DFT results

Q: What does GGA-PBEsol give for Au$_2$Ag$_8$InSb (space group C2/m, monoclinic) (at p = 10 GPa) (remark: without LO-TO splitting)?
A: The top zone-centre optical mode is 196 cm-1.

Q: What does HSE give for NiPtF6 (space group R-3) (remark: without LO-TO splitting)?
A: The top zone-centre optical mode is 641 cm-1.

Task: estimate the rVV10 result for Sb2Se2Te (space group R3m) (-3% uniaxial strain along [0001], other dimensions held) (remark: without LO-TO splitting).
Answer: top zone-centre optical mode 179 cm-1

Q: What does PET-OMat-S (machine-learned potential) give for full-Heusler Co$_2$MnGa ((111) biaxial strain, ε$_∥$ = +2%, ε$_⊥$ = 0) (remark: without LO-TO splitting)?
A: The top zone-centre optical mode is 251 cm-1.
In experiments on Co2MnGa (Fm-3m), the highest zone-centre phonon is 260 cm⁻¹ (film, room-temperature infrared reflectance and transmittance).